First-principles data

| Crystal | Space group | System | Theory | Remark | Result | lab value |
|---|---|---|---|---|---|---|
| Na$_4$HgP$_2$ | #166 | - | PBEsol+D3(BJ) | - | volume 24.1 Å³ per atom | volume = 26.32 Å³/atom (diffraction) |
| Ga3AlP2Sb2 | Cmm2 | - | hybrid DFT (HSE06) | - | energy of formation -0.34 eV per atom | - |
| ordered Mg$_{0.2}$Cd$_{0.8}$Se | #160 | - | TM | - | calculated smallest direct gap 1.007 eV | - |
| Ti$_2$V$_3$C$_4$ | #12 | at 12 GPa | GFN1-xTB (tight binding) | - | volume 9.2 Å³ per atom | - |
| Ti$_6$AgSn | #187 | - | PET-OMat-S (machine-learned potential) | - | energy of formation -0.12 eV per atom | - |
| ordered HfSi$_{0.25}$Ge$_{0.75}$ | #6 | - | DFT (r2SCAN) | - | energy of formation -0.73 eV per atom | - |
| Ba$_4$MgTe$_5$ | #139 | - | DFT-PBEsol | - | lowest optical phonon at the zone centre (negative if imaginary) -121.8 cm⁻¹ | - |
| InAlPAs | P3m1 | -4.5% uniaxial strain along [1-100], other dimensions held | DFT (r2SCAN) | - | mean distance to the nearest neighbour 2.402 Å; shortest distance from Al to its first shell of neighbours 2.345 Å; longest distance from Al to its first shell of neighbours 2.450 Å | - |
| Ti$_3$Ir$_2$NiInAl$_2$ | #38 | - | optPBE-vdW | - | calculated band gap 0.00 eV | - |
| Y$_2$ZnTiO$_6$ | #148 | - | MS-B86bl | - | mean electron mass 1.98 electron masses | - |
| stannite Cu$_2$ZnSiS$_4$ | #121 | - | hybrid DFT (HSE06) | doubtful: the cell isn't fully relaxed | calculated smallest direct gap 2.582 eV; hole mass (harmonic mean over directions) 0.587 m_e | Cu2ZnSiS4 (wurtz-stannite, Pmn21): smallest direct gap = 3.39 eV (single crystal, E perpendicular to c, extrapolated to 0 K, piezoreflectance) |
| ordered Mg$_{0.5}$Cd$_{0.5}$O | #160 | - | DFT (r2SCAN) | without LO-TO splitting | top optical phonon 576 cm⁻¹ | - |
| BaSrSbF | #129 | - | r²SCAN+D4 | without LO-TO splitting | top optical phonon 214 cm⁻¹ | - |
| CsAcF$_4$ | #123 | +3% uniaxial strain along [001] | DFT (r2SCAN) | without LO-TO splitting | top optical phonon 343 cm⁻¹ | - |
| Zn$_2$Si | #225 | +1% biaxial strain in the (001) plane | HSE12s | without LO-TO splitting | top optical phonon 224 cm⁻¹ | - |
| SiC | #65 | +1.6% biaxial strain in the (001) plane | r²SCAN+D3(BJ) | - | energy relative to the unstrained cell 6.473 meV/atom; mean in-plane stress, positive in tension 4.478 GPa | - |
| Ag3AuSn2 | P-3m1 | - | AM05 | - | density of states within about 0.2 eV of the Fermi level 0.337 states/eV per atom | - |
| Bi$_2$Cl$_2$I$_3$Br | #1 | - | HLE16 | doubtful | mean electron mass 1.07 electron masses | - |
| Ag2Ga2SSe3 | C2 | +0.8% biaxial strain in the (001) plane | hybrid DFT (HSE06) | - | lattice constant a 12.44 Å; lattice constant b 6.052 Å; lattice constant c 5.877 Å; density 5.309 g/cm³; mean distance to the nearest neighbour 2.418 Å; shortest distance from Ga to its first shell of neighbours 2.314 Å | - |
| TiMoSb | #107 | - | r²SCAN+SOC | - | energy of formation -0.18 eV per atom | - |
| CuInSn | #166 | - | hybrid DFT (HSE06) | - | density of states within about 0.2 eV of the Fermi level 0.305 states/eV per atom | - |
| NbSbP2O10 | P4mm | +1.6% biaxial strain in the (001) plane | DFT (r2SCAN) | - | energy relative to the unstrained cell 7.318 meV/atom; mean in-plane stress, positive in tension 6.158 GPa | - |
| Rb$_3$KN$_4$F$_2$ | #8 | - | DFT-PBEsol | - | volume 20.3 Å³ per atom | - |
| ScAgNiSn | F-43m | - | WC | - | density of states within about 0.2 eV of the Fermi level 0.426 states/eV per atom; mean Fermi velocity 4.472 10⁵ m/s | - |